Computed values

Calculations on hexagonal Sc2Pt3Ge (P6_3/mmc, #194) with DFT-r2SCAN yield a mass per unit volume of 12.23 g cm⁻³, an E_hull (compound itself excluded from the hull) of 102 meV/atom, an E_coh per atom of 5.91 eV per atom and a N(EF) of 0.37 per eV per atom. Calculations on FeTe (I-4m2) with r2SCAN+rVV10 yield a max. atomic moment of 3.24 μB and a μ_0M_s of 0.00 T. In experiments on FeTe (P4/nmm), the ordered moment is 2 μB (for Fe, approximate, slightly off-stoichiometric). Calculations on Ti2Ta4Ni2Si (I4/mcm) with DFT-r2SCAN yield a G-modulus of 84.2 GPa and a modulus of elasticity in tension of 222 GPa. With DFT-r2SCAN, we obtain for tetragonal LiMn2C2 (I4/mmm, #139) an enthalpy of formation of 0.2 eV per atom. With DFT-r2SCAN, we obtain for tetragonal CaAu3Ge (P4/nmm, #129) a mass per unit volume of 11.19 g cm⁻³, an E_coh per atom of 3.74 eV per atom and a N(EF) of 0.41 per eV per atom. Calculations on Heusler Co2TaGa with DFT-r2SCAN yield a mass per unit volume of 11.85 g cm⁻³, an E_coh per atom of 5.43 eV per atom and a N(EF) of 0.18 per eV per atom. With r2SCANh, we obtain for orthorhombic RbRa2Ta3O10 (Amm2, #38) a computed minimum direct band gap of 3.67 eV, a computed Eg^SOC of 3.21 eV and a mass per unit volume of 8.66 g cm⁻³. Calculations on Ba2Ge2VO7Cl (P4bm) with r2SCAN+U yield a magnetization M of 0.0 Bohr magnetons per atom. With r2SCAN+U, we obtain for monoclinic CoNbO4 (P2/c, #13) an average volume per atom of 10 Å3/atom. When CoNbO4 (C2/m) is measured, the volume is 11.76 Å³/atom (diffraction). With DFT-r2SCAN, we obtain for monoclinic LuCu5S4 (P2/m, #10) a mass per unit volume of 6.24 g cm⁻³, an E_hull (compound itself excluded from the hull) of 37 meV/atom and an E_coh per atom of 4.28 eV per atom. In experiments on LuCu5S4 (hexagonal Cu5RTe4 type), the density is 5.6 g/cm³ (X-ray density). Calculations on rhombohedral Tl2GeTe2 (R-3m, #166) with r2SCAN+rVV10 yield an enthalpy of formation of -0.2 eV per atom. Calculations on triclinic Sn2VWO6 (P1, #1) with r2SCAN+rVV10 yield an average volume per atom of 15 Å3/atom. Calculations on orthorhombic Li2ScNiAl2 (Cmcm, #63) with DFT-PBE yield an average volume per atom of 18 Å3/atom. With DFT-r2SCAN, we obtain for tetragonal Sr2Mg2Mn2Ge3 (I4mm, #107) an enthalpy of formation of -0.5 eV per atom. With DFT-r2SCAN, we obtain for orthorhombic CsFeZnAs2 (Pmma, #51) an enthalpy of formation of -0.4 eV per atom. Calculations on Cs2KAg2Cl5 (Immm) with DFT-r2SCAN yield a magnetization M of 0.0 Bohr magnetons per atom. With r2SCAN+U, we obtain for LiZnFeV2O8 (Cm) a mass per unit volume of 4.03 g cm⁻³ and an E_hull (compound itself excluded from the hull) of 20 meV/atom. With DFT-r2SCAN, we obtain for tetragonal TiGa2 (I4_1/amd, #141) an enthalpy of formation of -0.5 eV per atom. With r2SCAN+U+rVV10, we obtain for orthorhombic Tl3MoCl5 (Cmcm, #63) an average volume per atom of 28 Å3/atom. With G0W0 with spin-orbit coupling, we obtain for orthorhombic CaHfO3 (Imma, #74) a computed energy gap of 6.4 eV. With DFT-r2SCAN, we obtain for orthorhombic Nb5Si4 (Cmce, #64) an enthalpy of formation of -0.6 eV per atom. With DFT-r2SCAN, we obtain for cubic Na2Ba2(O2)3 (I2_13, #199) an enthalpy of formation of -1.6 eV per atom. Calculations on LaAc3Te6 (R-3c) with DFT-HSE06 yield a computed minimum direct band gap of 1.67 eV. Calculations on monoclinic Mn5CrO8 (C2/m, #12) with PBEsol+DMFT at 600 K yield a proportion of states on the magnetic ions at that gap's poorer edge of 48 %.